Calculated properties

According to rigid-ion Morse (force field), Ba2ZrTiO6 (Amm2) (+2% biaxial strain in the (100) plane) (remark: doubtful) has a cell volume per atom of 14 A^3/atom. At the GGA-PBE level, Pb2SnTiO6 (P4/mmm) (remark: doubtful) shows an electron effective mass of 0.73 mₑ. At the LDA level, hexagonal WMoS₄ (P6̄m2) shows a lowest Γ-point phonon frequency excluding acoustic modes (imaginary reported as negative) of 32.19 cm-1. According to GFN1-xTB (tight binding), cubic Cu₄ICl₃ (P4̄3m) (-2% (111) biaxial strain) has a cell volume per atom of 22 A^3/atom. At the PET-OMat-S (machine-learned potential) level, L10 AuCu (P4/mmm) (+1% biaxial strain in the (001) plane) shows a cell volume per atom of 15 A^3/atom. In the lab, unstrained AuCu (P4/mmm) shows a volume of 14.39 Å³/atom (diffraction). At the PBE0@PBE level, trigonal BeZnO₂ (P3m1) shows a calculated band gap of 4.7 eV. At the LDA level, barium monoferrite (BaFe2S4) (I4/m) (+2% uniaxial strain along [100]) shows a highest spin magnetic moment among all atomic sites of 2.547 μ_B. According to MACE-MPA-0 (machine-learned potential), tetragonal TiTaO₄ (I4̄m2) (uniaxial strain ε = +2% along [100]) has a strain energy per atom of 0.950 meV atom⁻¹ and a stress along the uniaxial loading direction (positive for tension) of 1.774 GPa. According to LDA, rhombohedral Cd₂SSe (R3m) has an elastic stiffness coefficient c33 of 97.36 GPa, an elastic stiffness coefficient c44 of 14.54 GPa, a VRH Poisson's ratio of 0.375, a polycrystalline longitudinal sound velocity of 3.962 km s⁻¹, a polycrystalline transverse sound velocity of 1.774 km s⁻¹ and a Debye temperature from elastic wave velocities of 202.0 K. At the GFN1-xTB (tight binding) level, Ti3SnS8 (P-4m2) (at 20 GPa) (remark: doubtful: it relaxed to a cell whose proportions differ from the given one's by over 8%) shows a calculated band gap of 0.0 eV. At the LDA level, rhombohedral Ga₂Al₃Sb₅ (R3m) shows a calculated band gap of 0.6 eV. At the GGA-PBEsol level, V2HfCN2 (P3m1) shows a mass density of 9.222 g/cm3, a mean nearest-neighbor separation of 2.096 Å, a cell length a of 3.031 Å, a unit-cell edge length c of 7.254 Å and an average distance from the V site to its 6 nearest neighbors of 2.087 Å. According to MACE-MPA-0 (machine-learned potential), tetragonal SmLaSb₂Te₂ (P4mm) has an E_form of -1.2 eV per atom. At the PET-OMat-S (machine-learned potential) level, cubic CaAl₂S₄ (Fd3̄m) shows a bulk elastic modulus of 70 GPa. According to GGA-PBE, monoclinic SnSiO₄ (P2₁) (under an applied pressure of 3 GPa) has a cell length a of 5.109 Å, a unit-cell edge length b of 4.252 Å, a unit-cell edge length c of 7.689 Å, a mass density of 4.191 g/cm3, a mean nearest-neighbor separation of 1.750 Å and a minimum distance from Si to its nearest neighbors of 1.624 Å. At the PBE+D3(BJ) level, trigonal WMoS₃Te (P3m1) shows a cell length a of 3.234 Å, a unit-cell edge length c of 12.46 Å, a mass density of 7.407 g/cm3, a mean nearest-neighbor separation of 2.463 Å, a minimum distance from S to its nearest neighbors of 2.407 Å and a distance from S to its farthest first-shell neighbor of 2.420 Å. According to GGA-PBEsol, SnSi3Ge4 (P-43m) (-1.5% biaxial strain in the (111) plane) has a cell volume per atom of 22 A^3/atom. At the PET-MAD-S 1.6 (machine-learned potential) level, Ga2PSb (P3m1) (at 3 GPa) (remark: without LO-TO splitting) shows a highest-frequency Γ mode without LO–TO splitting of 363 cm-1. According to PET-OMat-S+D3(BJ) (machine-learned potential), 2H-ScCuO2 (P63/mmc) (+2.4% biaxial strain in the (10-10) plane, other dimensions held) has a lowest Γ-point phonon frequency excluding acoustic modes (imaginary reported as negative) of 54.63 cm-1. According to GGA-PBEsol, rhombohedral In₈P₇As (R3) (uniaxial strain ε = -3.6% along [0001]) has a strain energy per atom of 8.912 meV atom⁻¹ and a stress along the uniaxial loading direction (positive for tension) of -3.219 GPa. According to SevenNet-0 (machine-learned potential), monoclinic TiTa₇ (P2/m) (remark: without LO-TO splitting) has a highest-frequency Γ mode without LO–TO splitting of 151 cm-1. According to GGA-PBE, monoclinic W₆C₅ (C2/m) has a cell volume per atom of 11 A^3/atom. At the r²SCAN level, Mg3ZnO4 (Pm-3m) shows a calculated band gap of 3.0 eV. According to PBE+D3(BJ), trigonal Sn₄S₄Se₃Te (P3m1) (uniaxial strain ε = -1% along [112̄0]) has a cell volume per atom of 25 A^3/atom.